We ran PBE+D4 on Br_Te (site 1 of 3) in ordered ZnSe0.5Te0.5 [Pm] (1 in every 6 substituted) and found that its calculated widest gap in the density of states around E_F is 0.767 eV and its calculated energy separation between the highest filled and lowest empty states is 0.000 eV. When undoped ZnSe0.5Te0.5 (alloy, F-43m) is measured, the band gap is 2.3 eV.
When Li_Na in nitratine (nitrate of soda) [R-3c] (1 in every 8 substituted) is calculated with GGA-PBEsol, the calculated widest gap in the density of states around E_F is 2.989 eV and the calculated energy separation between the highest filled and lowest empty states is 2.989 eV.
We ran r²SCAN on S8 Sn3 Ti1 [R-3m] and found that its calculated widest gap in the density of states around E_F is 0.877 eV and its calculated energy separation between the highest filled and lowest empty states is 0.877 eV.
We ran HSE on a neutral Cd interstitial in CdBiO2Br [P21/m] (30-atom cell) (remark: doubtful) and found that its calculated widest gap in the density of states around E_F is 1.711 eV. When CdBiO2Br (alloy, I4/mmm) is measured, the band gap is 2.76 eV (nanostructure, diffuse reflectance).
When neutral V_Nb (site 1 of 2) in Co4 Nb4 Pb1 Sn3 [P-43m] (calculated in a cell of 24 atoms) is calculated with LDA, the calculated widest gap in the density of states around E_F is 0.465 eV and the calculated energy separation between the highest filled and lowest empty states is 0.000 eV.
When neutral Mg_Zn in Mg3 O1 S3 Zn1 [Amm2] (calculated in a cell of 32 atoms) is calculated with HSEsol, the calculated widest gap in the density of states around E_F is 3.163 eV and the calculated energy separation between the highest filled and lowest empty states is 3.163 eV.
We ran GGA-PBEsol on Si substituting for Sb in Li3SbS3 [R-3] (1 in 4) and found that its calculated widest gap in the density of states around E_F is 0.891 eV and its calculated energy separation between the highest filled and lowest empty states is 0.597 eV.
We ran HSE on neutral V_Li (4-fold site) in alpha-LiH2N [I-4] (calculated in a cell of 32 atoms) and found that its calculated widest gap in the density of states around E_F is 3.953 eV, its calculated energy separation between the highest filled and lowest empty states is 0.000 eV, its net spin magnetization integrated over the cell is 1 Bohr magnetons and its maximum local spin moment is 0.177 Bohr magnetons.
When B substituting for Zn in MgCd2ZnS4 [P3m1] (1 in 4) is calculated with LDA, the calculated widest gap in the density of states around E_F is 1.515 eV and the calculated energy separation between the highest filled and lowest empty states is 0.000 eV.
We ran LDA (VWN) on La_Y in Y2O3 (yttrium(III) oxide) [R-3c] (1 in every 12 substituted) and found that its calculated widest gap in the density of states around E_F is 4.163 eV and its calculated energy separation between the highest filled and lowest empty states is 4.163 eV. Measurements on undoped Y2O3 (Ia-3) find a band gap of 5.6 eV (approximate).
When a neutral Al vacancy (site 3 of 4) in Al4Se3S [P3m1] (32-atom cell) is calculated with r²SCAN+rVV10 (remark: doubtful: the moment doesn't fit the electron count, so bands are partly filled on this k-mesh), the calculated widest gap in the density of states around E_F is 0.950 eV and the calculated energy separation between the highest filled and lowest empty states is 0.000 eV.
We ran HSEsol on neutral W_Te (site 2 of 3) in ordered W0.5Mo0.5S0.5Te1.5 [P3m1] (calculated in a cell of 24 atoms) and found that its calculated widest gap in the density of states around E_F is 0.341 eV and its calculated energy separation between the highest filled and lowest empty states is 0.258 eV.